Simulation summary

- Cs₂NaGaBr₆ (Fm3̄m): r2SCAN V/N 32.9 Å3/atom
- Tl₃Bi₂Mn₂Br₁₃ (P1): r2SCAN ρ 5.12 g/cm³, cohesive energy (E_coh) 2.70 eV/atom
- AgSbTe2 (I-42d): r2SCAN+rVV10 formation enthalpy 0.08 eV/atom [expt.: AgSbTe2 (Fm-3m): formation enthalpy = -0.115 eV/atom (298 K, EMF)]
- NbMnRu₂ (Fm3̄m): r2SCAN (remark: the magnetic order is undecided) magnetization M 0.00 Bohr magnetons per atom
- ZrCu₄In (F4̄3m): PBE ρ 8.48 g/cm³, energy relative to competing phases 24 meV/atom, cohesive energy (E_coh) 3.90 eV/atom, DOS at E_F 0.62 per eV per atom
- MnPt₃Zn₂ (P4/mmm): PBE V/N 14.6 Å3/atom
- MoAl (P4/nmm): PBE formation enthalpy -0.22 eV/atom
- Co₆RhIr (Fm3̄m): r2SCAN magnetization M 1.74 Bohr magnetons per atom
- D019 MoCo3 (P63/mmc): r2SCAN magnetization M 0.00 Bohr magnetons per atom
- copper(II) sulphide (C2/c): PBE V/N 18.0 Å3/atom [expt.: CuS (P63/mmc): volume = 17.04 Å³/atom (diffraction)]
- cotunnite hafnium(IV) oxide: HSE06 theoretical band gap E_g 4.97 eV [expt.: HfO2 (phase not stated): band gap = 5.6 eV]
- Y(BH4)Br2 (Imm2): DD-r2SCANH with spin-orbit coupling bandgap difference (lowest direct − fundamental, DD-r2SCANH) 0.32 eV
- tolovkite (IrSbS) (P2₁3): r2SCAN V/N 18.7 Å3/atom [expt.: IrSbS (Pca21): volume = 18.23 Å³/atom (diffraction)]
- Rb₂Hg₃Se₄ (Ibam): r2SCAN+rVV10 formation enthalpy -0.71 eV/atom
- ordered Ba₀.₅Sr₀.₅HfO₃ (Pmc2₁): r2SCAN formation enthalpy -3.64 eV/atom
- Mn3VO6 (P-3m1): r2SCAN+U V/N 11.3 Å3/atom